{"formula": "B2 ScAg", "sg": "Pm-3m", "lab value": "a = 3.412 Å (experimental lattice constant quoted from earlier work)", "xc": "DFT-PBEsol", "cell parameter a [Å]": 3.382}